| Compound | Symmetry | Case | Functional | Remark | Result | observed |
|---|---|---|---|---|---|---|
| ScHf5 | P-62m | - | HSE06 | - | electronic density of states near the Fermi level (within about 0.2 eV) 0.486 states/eV per atom | - |
| PtNi<sub>3</sub>Ge<sub>2</sub> | P4mm | - | HISS | - | electronic density of states near the Fermi level (within about 0.2 eV) 0.143 states/eV per atom | - |
| MoSi2-type Cr<sub>2</sub>Al | - | uniaxial strain ε = +1% along [100] | r²SCAN | - | electronic density of states near the Fermi level (within about 0.2 eV) 0.790 states/eV per atom; mean Fermi velocity ⟨v<sub>F</sub>⟩ 2.963 10⁵ m/s; strain energy per atom 1.172 meV atom⁻¹; stress along the uniaxial loading direction (positive for tension) 2.967 GPa | - |
| Zr<sub>3</sub>S<sub>4</sub>Te<sub>2</sub> | P-3m1 | under an applied pressure of 6 GPa | LDA+SOC | - | electronic density of states near the Fermi level (within about 0.2 eV) 0.285 states/eV per atom | - |
| Au<sub>3</sub>GaSb<sub>2</sub> | I4/mmm | lattice parameters set to Au<sub>3</sub>InSb<sub>2</sub> values | SG4 | - | electronic density of states near the Fermi level (within about 0.2 eV) 0.420 states/eV per atom | - |
| WRh<sub>2</sub>Cu | Pmmm | - | r2SCAN+D3(BJ)-ATM | - | electronic density of states near the Fermi level (within about 0.2 eV) 0.489 states/eV per atom; mean Fermi velocity ⟨v<sub>F</sub>⟩ 6.238 10⁵ m/s | - |
| MgSc<sub>2</sub>Pd<sub>3</sub> | P4/mmm | - | r2SCAN+SOC | doubtful | electronic density of states near the Fermi level (within about 0.2 eV) 0.461 states/eV per atom | - |
| ScRhPdCu | Pmmm | - | HSE06 | - | electronic density of states near the Fermi level (within about 0.2 eV) 0.336 states/eV per atom; mean Fermi velocity ⟨v<sub>F</sub>⟩ 6.500 10⁵ m/s | - |
| ZnSiAs<sub>2</sub> | R3m | under biaxial strain of +2% in the (11-20) plane | PBEsol | - | electronic density of states near the Fermi level (within about 0.2 eV) 0.158 states/eV per atom; mean Fermi velocity ⟨v<sub>F</sub>⟩ 4.476 10⁵ m/s; strain energy per atom 6.132 meV atom⁻¹; half-trace of the in-plane stress tensor (compression negative) 2.207 GPa | - |
| Cd4SnSe5 | I4/mmm | - | WC+SOC | - | electronic density of states near the Fermi level (within about 0.2 eV) 0.192 states/eV per atom | - |
| HfTiZr6 | Cmmm | - | LDA | - | electronic density of states near the Fermi level (within about 0.2 eV) 1.572 states/eV per atom | - |
| TiRh2Al3 | P4/mmm | - | HISS | - | electronic density of states near the Fermi level (within about 0.2 eV) 0.268 states/eV per atom; arithmetic mean of the Voigt and Reuss shear moduli 102.4 GPa; Young's modulus (Voigt–Reuss–Hill average) 257.3 GPa; elastic stiffness c11 336.3 GPa; elastic stiffness c12 83.76 GPa; elastic stiffness c13 136.2 GPa | - |
| L12 TiPd3 | Pm-3m | +1% biaxial strain in the (001) plane | r2SCAN-L | - | electronic density of states near the Fermi level (within about 0.2 eV) 0.649 states/eV per atom; mean Fermi velocity ⟨v<sub>F</sub>⟩ 1.985 10⁵ m/s; strain energy per atom 2.266 meV atom⁻¹; half-trace of the in-plane stress tensor (compression negative) 2.335 GPa | - |
| NiSi | C2/m | - | r²SCAN | - | electronic density of states near the Fermi level (within about 0.2 eV) 0.382 states/eV per atom; mean Fermi velocity ⟨v<sub>F</sub>⟩ 8.002 10⁵ m/s; Drude ħω_p (rms average over x, y and z) 7.435 eV; (ρλ)_avg over directions 7.533 10⁻¹⁶ Ω m² | NiSi (Pnma): plasma energy 3.8 eV (Drude fit to optical constants) |
| TiMoGe | Pmm2 | lattice parameters set to TiNbGe values | PBEsol | - | electronic density of states near the Fermi level (within about 0.2 eV) 0.589 states/eV per atom; (ρλ)_avg over directions 21.54 10⁻¹⁶ Ω m² | - |
| V<sub>4</sub>AuC<sub>2</sub>P | P-6m2 | - | HSE06 | - | electronic density of states near the Fermi level (within about 0.2 eV) 0.496 states/eV per atom | - |
| MgLaRhSi<sub>2</sub> | I-4m2 | - | HSE06 | - | electronic density of states near the Fermi level (within about 0.2 eV) 0.288 states/eV per atom | - |
| Sc<sub>3</sub>Cu<sub>2</sub>Zn | P4/mmm | - | PBEsol | - | electronic density of states near the Fermi level (within about 0.2 eV) 0.738 states/eV per atom | - |
| ZrSnTe<sub>4</sub> | P2/m | - | rev-vdW-DF2 | doubtful | electronic density of states near the Fermi level (within about 0.2 eV) 0.538 states/eV per atom | - |
| CuTe<sub>2</sub>S | Cm | - | HSE06 | - | electronic density of states near the Fermi level (within about 0.2 eV) 0.218 states/eV per atom; mean Fermi velocity ⟨v<sub>F</sub>⟩ 7.347 10⁵ m/s | - |
| epsilon1-Cu<sub>3</sub>Ge | Pmmn | (001)-plane biaxial strain: +1.5%, cell clamped out of plane | PBEsol+D3(BJ) | - | electronic density of states near the Fermi level (within about 0.2 eV) 0.267 states/eV per atom | - |
| AuAl | P6<sub>3</sub>/mmc | lattice parameters set to AuSn values | LDA (VWN) | - | electronic density of states near the Fermi level (within about 0.2 eV) 0.537 states/eV per atom; mean Fermi velocity ⟨v<sub>F</sub>⟩ 8.178 10⁵ m/s | - |
| CaPd<sub>2</sub>P<sub>4</sub> | I4/mmm | lattice parameters set to BaPd<sub>2</sub>P<sub>4</sub> values | HSE06 | - | electronic density of states near the Fermi level (within about 0.2 eV) 0.140 states/eV per atom | - |
| TiAuZnGa | Pmmm | - | HSE06 | - | electronic density of states near the Fermi level (within about 0.2 eV) 0.425 states/eV per atom; mean Fermi velocity ⟨v<sub>F</sub>⟩ 5.771 10⁵ m/s | - |